compound; symmetry; case; theory; remark; result; expt.
Ge2BiSbTe5; Cm; -; GGA-PBEsol; -; lowest optical phonon at the zone centre (negative if imaginary) -42.65 cm⁻¹; -
In (indium); -; (001) film, thickness of about 11 Å, with substitution of the outermost In by Sn; GGA-PBEsol; -; density of states within about 0.2 eV of the Fermi level 0.494 states/eV per atom; -
NiPb3P4; No. 121; (100) facet, 5.9 Å slab; GGA-PBE; -; work function 4.20 eV; -
Hf4ZrN5; No. 71; -; GGA-PBE; -; density of states within about 0.2 eV of the Fermi level 0.297 states/eV per atom; -
WMoGeSi3; No. 38; (010) facet, 9.2 Å slab; GGA-PBE; -; surface energy 2.04 J/m²; -
TiSi; -; (010) film, about 10 Å thick, with Hf for the outermost Ti; SCAN; -; density of states within about 0.2 eV of the Fermi level 0.489 states/eV per atom; -
SnSiGe2; P-4m2; neutral Si vacancy, 32-atom cell, from the pure elements; revPBE+D3(BJ); doubtful: it includes the strain energy of another functional's geometry; formation energy 1.70 eV; -
NbWS3Se; No. 156; -; r²SCAN; doubtful; density of states within about 0.4 eV of the Fermi level 0.372 states/eV per atom; -
In3P2As; No. 44; (100) facet, 6.3 Å slab; DFT-LDA; -; calculated band gap 0.38 eV; -
MgHf2O5; No. 63; (001) facet, 10.4 Å slab; HSE06@PBE; -; calculated smallest direct gap 5.377 eV; -
Ti4Nb3Al9; No. 123; vanadium incorporated on the Ti sublattice (site 2 of 3), 1 of 8 replaced; optB88-vdW; doubtful: it includes the strain energy of another functional's geometry; substitution energy 0.45 eV; -
rock-salt LuBi; Fm-3m; -; PET-OMAD-S (machine-learned potential); -; volume 29.8 Å³ per atom; -
YAl3N4; No. 12; (100) facet, 14.8 Å slab; HSE06@PBE; -; calculated band gap 2.21 eV; -
MgCoO2; No. 31; (100) facet, 6.6 Å slab; PBE0; not the ground state; electron affinity 2.28 eV; -
Fe3Co; No. 71; -; PET-OMat-S (machine-learned potential); -; "shear modulus (Hill average) 88.41 GPa; Young's modulus (Hill average) 224.6 GPa; Poisson's ratio (Hill average) 0.270; longitudinal speed of sound in a polycrystal 5.870 km/s; transverse speed of sound in a polycrystal 3.293 km/s; elastic Debye temperature 482.9 K"; -
CuBS2; No. 122; (110) facet, 3.5 Å slab; GGA-PBE; -; electron affinity 3.69 eV; -
Cd6SeSTe4; No. 143; -; r²SCAN; -; "density 5.538 g/cm³; mean distance to the nearest neighbour 2.688 Å; lattice constant a 7.799 Å; lattice constant c 7.376 Å; mean distance from Se to its 4 nearest neighbours 2.694 Å; mean distance from S to its 4 nearest neighbours 2.585 Å"; -
rock salt cadmium oxide; -; (001) facet, 9.4 Å slab; DFT-LDA; -; density of states within about 0.2 eV of the Fermi level 0.059 states/eV per atom; -
GaTe (gallium telluride); No. 160; sheet, 4 layers thick; PBE+D3(BJ); doubtful; electron affinity 4.20 eV; -
ScAlN2; C2/m; (010) surface, 6.0 Å film; BLYP; doubtful: it includes the strain energy of another functional's geometry; surface energy 2.25 J/m²; -
Fe2CoNi; No. 8; (010) facet, 5.0 Å slab; GGA-PBE; -; "mean distance to the nearest neighbour 2.405 Å; distance between the film's outermost nuclei 3.679 Å; shortest distance between two atoms 2.379 Å"; -
K4PCl; No. 166; C_P, 1 of 4 replaced; GGA-PBEsol; -; "lattice constant a 5.444 Å; lattice constant c 25.45 Å; mean distance from the doped site to its 8 nearest neighbours 3.087 Å; change in volume per atom -2.690 %"; -
rock-salt BaO; Fm-3m; (001) surface, 8.4 Å film; PW91; -; electron affinity 0.83 eV; BaO (Fm-3m): electron affinity = 0.57 eV (powder, quoted from Tsou and Hensley)
cubic spinel zinc gallate; -; -; HSE; -; "calculated widest gap near the Fermi level 4.024 eV; calculated gap between filled and empty levels 4.024 eV"; -